When Al2SSe2 (space group Imm2) is calculated with rMS-RPBEl, the computed min. direct gap is 2.724 eV.

We ran hybrid DFT (HSE06) on the (110) face of anatase titanium(IV) oxide (film thickness 6.7 Å) and found that its computed min. direct gap is 3.724 eV. When bulk TiO2 (anatase, I41/amd) is measured, the smallest direct gap is 3.98 eV (experiment quoted from earlier work).

We ran DFT-PBEsol on the (010) face of SrAu$_{2}$SnS$_{4}$ (space group I222) (film thickness 11.4 Å) and found that its computed min. direct gap is 1.197 eV.

We ran PBE0@PBE on the (010) face of Al$_{3}$PAs$_{2}$ (space group Imm2) (film thickness 11.9 Å) and found that its computed min. direct gap is 2.912 eV.

When the (100) face of MgCd$_{2}$S$_{3}$ (space group Cmc2$_{1}$) (film thickness 18.4 Å) is calculated with hybrid DFT (HSE06), the computed min. direct gap is 3.105 eV.

When a sheet of InSeF (space group C2/m) (2 layers thick) is calculated with HSE06+D3, the computed min. direct gap is 2.600 eV.

When the (100) face of K$_{2}$NaNbSe$_{4}$ (space group I$\bar{4}$2m) (film thickness 12.0 Å) is calculated with TASK, the computed min. direct gap is 2.484 eV.

When the (001) surface of BiAsS3 (space group Pnma) (6.5 Å film) is calculated with HISS, the computed min. direct gap is 2.562 eV.

We ran DFT-PBEsol on the (110) surface of SrScCuSSe2 (space group Cmcm) (7.5 Å film) and found that its computed min. direct gap is 1.459 eV.

When the (010) face of germanium disulphide (space group Fdd2) (film thickness 15.0 Å) is calculated with HISS, the computed min. direct gap is 3.257 eV.

We ran DFT (r2SCAN) on the (001) face of ordered In$_{0.5}$Al$_{0.5}$Se (space group C2/c) (film thickness 22.1 Å) and found that its computed min. direct gap is 1.173 eV.

We ran hybrid DFT (HSE06) on the (100) face of LaHS$_{2}$ (space group P2$_{1}$/m) (film thickness 15.6 Å) and found that its computed min. direct gap is 3.694 eV.

We ran HSEsol on the (010) face of Sr$_{2}$CdTeO$_{6}$ (space group C2/m) (film thickness 11.5 Å) and found that its computed min. direct gap is 2.872 eV. As measured, bulk Sr2CdTeO6 (P21/c) has a band gap of 3.8 eV (powder, diffuse reflectance).

We ran DFT (LDA) on a sheet of ordered W$_{0.5}$Mo$_{0.5}$S$_{2}$ (space group Pc) (1L nanosheet) and found that its computed min. direct gap is 1.830 eV. In experiments on bulk W0.5Mo0.5S2 (alloy, P63/mmc), the smallest direct gap is 1.85 eV (photoluminescence).

When the (110) face of B1 silver monobromide (film thickness 14.0 Å) is calculated with HSE06@PBE, the computed min. direct gap is 2.134 eV. Experiment gives bulk AgBr (phase not stated) a smallest direct gap of 4.44 eV (4.2 K, exciton peak plus binding energy, optical absorption).

We ran DFT-PBEsol on the (010) face of In$_{2}$Al$_{3}$PAs$_{4}$ (space group Cm) (film thickness 4.1 Å) and found that its computed min. direct gap is 1.809 eV.

We ran DFT (LDA) on GeSi$_{2}$ (space group I4$_{1}$/amd) and found that its computed min. direct gap is 0.379 eV.

We ran HSE06+D3 on a sheet of ZrSnS$_{4}$ (space group Cm) (2 layers thick) and found that its computed min. direct gap is 1.819 eV.

When PbO2 (space group Pnnm) is calculated with HSEsol+SOC (remark: doubtful: the gap is so narrow that the bands may be crossed or inverted), the computed min. direct gap is 0.281 eV.

When ordered AlP$_{0.2}$Sb$_{0.8}$ (space group R3m) is calculated with hybrid DFT (HSE06), the computed min. direct gap is 0.941 eV.

When a sheet of diantimony trisulfide (space group P$\bar{1}$) (1L nanosheet) is calculated with HSE12s, the computed min. direct gap is 3.257 eV and the hole eff. mass (directional harmonic avg.) is 1.156 m_0. In the lab, bulk Sb2S3 (Pnma) shows a smallest direct gap of 1.72 eV (single crystal, optical absorption).

When a sheet of ordered Hf$_{0.5}$Ti$_{0.5}$S$_{2}$ (space group C2/m) (1L nanosheet) is calculated with DFT (LDA), the computed min. direct gap is 0.361 eV.

We ran HSEsol+SOC on a sheet of bismuth diselenide (space group C2/m) (2 layers thick) and found that its computed min. direct gap is 1.233 eV.

We ran hybrid DFT (HSE06) on SrLaAgSe3 (space group P21/m) and found that its computed min. direct gap is 2.020 eV.

When BeGeSb2 (space group I-42d) is calculated with HISS, the computed min. direct gap is 1.115 eV and the hole eff. mass (directional harmonic avg.) is 0.161 m_0.

We ran hybrid DFT (HSE06) on the (100) face of ordered Si$_{0.5}$Ge$_{0.25}$Sn$_{0.25}$ (space group Ama2) (6.0 Å thick hydrogen-passivated film) and found that its computed min. direct gap is 1.942 eV.

We ran DFT (r2SCAN) on the (001) face of cadmium metagermanate (space group C2/c) (film thickness 7.9 Å) and found that its computed min. direct gap is 1.550 eV.

We ran DFT (r2SCAN) on the (001) face of RuSeTe (space group P2$_{1}$3) (film thickness 9.2 Å) and found that its computed min. direct gap is 0.645 eV.

When the (100) face of Ga$_{3}$Al$_{2}$As$_{2}$Sb$_{3}$ (space group I$\bar{4}$m2) (film thickness 4.2 Å) is calculated with hybrid DFT (HSE06) (remark: doubtful: the cells may differ in a second way, such as a distortion that only some of them made, so their differences needn't come from the stated change), the computed min. direct gap is 1.641 eV.

When the (11$\bar{2}$0) face of strontium zincate (space group R$\bar{3}$m) (film thickness 7.6 Å) is calculated with DFT (LDA), the computed min. direct gap is 2.427 eV. In experiments on SrZnO2 (Pnma), the band gap is 3.95 eV (nanostructure, optical absorption edge).

We ran HISS on CsBi$_{2}$F$_{7}$ (space group Cmmm) and found that its computed min. direct gap is 5.441 eV and its hole eff. mass (directional harmonic avg.) is 0.695 m_0.

We ran HSEsol+SOC on the (100) face of Cu$_{2}$HgSiS$_{4}$ (space group I$\bar{4}$2m) (film thickness 5.4 Å) and found that its computed min. direct gap is 1.775 eV.